{"formula": "gallium monophosphide", "xc": "PBE+D3", "unit-cell edge length a [Å]": 5.446, "measured": "a = 5.449 Å (300 K)"}
{"formula": "3C-carborundum", "xc": "r2SCAN+D4", "unit-cell edge length a [Å]": 4.347, "measured": "a = 4.35 Å (fcc)"}
{"formula": "Rb5Li6B11O22", "sg": "C2", "xc": "optB86b-vdW", "unit-cell edge length a [Å]": 11.629, "b lattice parameter [Å]": 7.137, "lattice parameter c [Å]": 13.716, "β [°]": 106.46}
{"formula": "CsCdInTe3", "sg": "C2/c", "xc": "BEEF-vdW", "unit-cell edge length a [Å]": 12.933, "b lattice parameter [Å]": 12.933, "lattice parameter c [Å]": 25.239, "β [°]": 97.36}
{"formula": "rock-salt europous oxide", "xc": "AM05", "unit-cell edge length a [Å]": 4.974, "measured": "a = 5.14 Å (fcc)"}
{"formula": "CsInTe2", "sg": "C2/c", "xc": "B3LYP", "unit-cell edge length a [Å]": 12.916, "b lattice parameter [Å]": 12.916, "lattice parameter c [Å]": 18.597, "β [°]": 100.02}
{"formula": "orthoferrite YFO", "xc": "r2SCAN+rVV10", "unit-cell edge length a [Å]": 5.591, "b lattice parameter [Å]": 7.574, "lattice parameter c [Å]": 5.253, "measured": "a = 5.591, b = 7.604, c = 5.282 Å (powder XRD, on the paper's own axes)"}
{"formula": "orthorhombic indium orthovanadate", "xc": "rev-vdW-DF2", "unit-cell edge length a [Å]": 5.781, "b lattice parameter [Å]": 8.540, "lattice parameter c [Å]": 6.665, "measured": "a = 5.765, b = 8.542, c = 6.592 Å (on the paper's own axes)"}
{"formula": "hexagonal close-packed rhenium", "xc": "rev-vdW-DF2", "unit-cell edge length a [Å]": 2.766, "lattice parameter c [Å]": 4.462, "measured": "a = 2.762, c = 4.457 Å (hcp)"}
{"formula": "dicesium chromate", "sg": "Pnma", "xc": "DFT (r2SCAN)", "unit-cell edge length a [Å]": 8.453, "lattice parameter c [Å]": 11.204, "measured": "a = 8.363, b = 6.226, c = 11.135 Å (diffraction, on the paper's own axes)"}
{"formula": "zinc monoxide", "xc": "PBE+D3", "unit-cell edge length a [Å]": 3.255, "lattice parameter c [Å]": 5.255, "measured": "a = 3.25 Å (wurtzite, bulk)"}
{"formula": "Tl6SeI4", "sg": "P4/mnc", "xc": "r2SCAN+D4", "unit-cell edge length a [Å]": 9.357, "lattice parameter c [Å]": 9.878, "measured": "a = 9.18, c = 9.68 Å"}
{"formula": "Tl3CuNb2Se12", "sg": "P21/c", "xc": "revTPSS", "unit-cell edge length a [Å]": 9.721, "b lattice parameter [Å]": 13.445, "lattice parameter c [Å]": 16.857, "β [°]": 118.79}
{"formula": "tetragonal dimolybdenum nitride", "xc": "r2SCANh", "unit-cell edge length a [Å]": 4.240, "lattice parameter c [Å]": 7.903, "measured": "a = 4.21, c = 8.06 Å (tetragonal)"}
{"formula": "LaV2Al20", "sg": "Fd-3m", "xc": "r2SCANh", "unit-cell edge length a [Å]": 14.466, "measured": "a = 14.622 Å (diffraction)"}
{"formula": "Heusler Ru2MnSi", "xc": "SCAN", "unit-cell edge length a [Å]": 5.854, "measured": "a = 5.887 Å (L21, 298 K)"}
{"formula": "BeAl2O4", "sg": "Pnma", "xc": "revPBE", "unit-cell edge length a [Å]": 9.559, "b lattice parameter [Å]": 5.561, "lattice parameter c [Å]": 4.489, "measured": "a = 9.402, b = 5.475, c = 4.426 Å (diffraction, on the paper's own axes)"}
{"formula": "skutterudite LaRu4P12", "xc": "optB86b-vdW", "unit-cell edge length a [Å]": 8.090, "measured": "a = 8.06 Å (filled skutterudite)"}
{"formula": "Rb3Nb2AsSe11", "sg": "Cc", "xc": "hybrid DFT (HSE06)", "unit-cell edge length a [Å]": 15.278, "b lattice parameter [Å]": 13.765, "lattice parameter c [Å]": 10.104, "β [°]": 98.60}
{"formula": "monticellite (calcium magnesium orthosilicate)", "xc": "BEEF-vdW", "unit-cell edge length a [Å]": 11.240, "b lattice parameter [Å]": 6.447, "lattice parameter c [Å]": 4.882, "measured": "a = 11.11, b = 6.389, c = 4.828 Å (diffraction, on the paper's own axes)"}
{"formula": "HgTe", "sg": "F-43m", "xc": "RPBE", "unit-cell edge length a [Å]": 6.756, "measured": "a = 6.462 Å (zincblende, 300 K)"}
{"formula": "jalpaite (Ag3CuS2)", "xc": "vdW-DF3-opt2", "unit-cell edge length a [Å]": 8.277, "lattice parameter c [Å]": 12.419, "measured": "a = 8.663, c = 11.743 Å (jalpaite)"}
{"formula": "potassium lead chloride", "sg": "P21/c", "xc": "revTPSS", "remark": "it relaxed far from the starting structure", "unit-cell edge length a [Å]": 8.903, "b lattice parameter [Å]": 7.950, "lattice parameter c [Å]": 12.625, "β [°]": 89.95}
{"formula": "chalcopyrite silver gallium ditelluride", "xc": "BLYP", "unit-cell edge length a [Å]": 6.567, "lattice parameter c [Å]": 12.639, "measured": "a = 6.301, c = 11.96 Å (chalcopyrite, 298 K)"}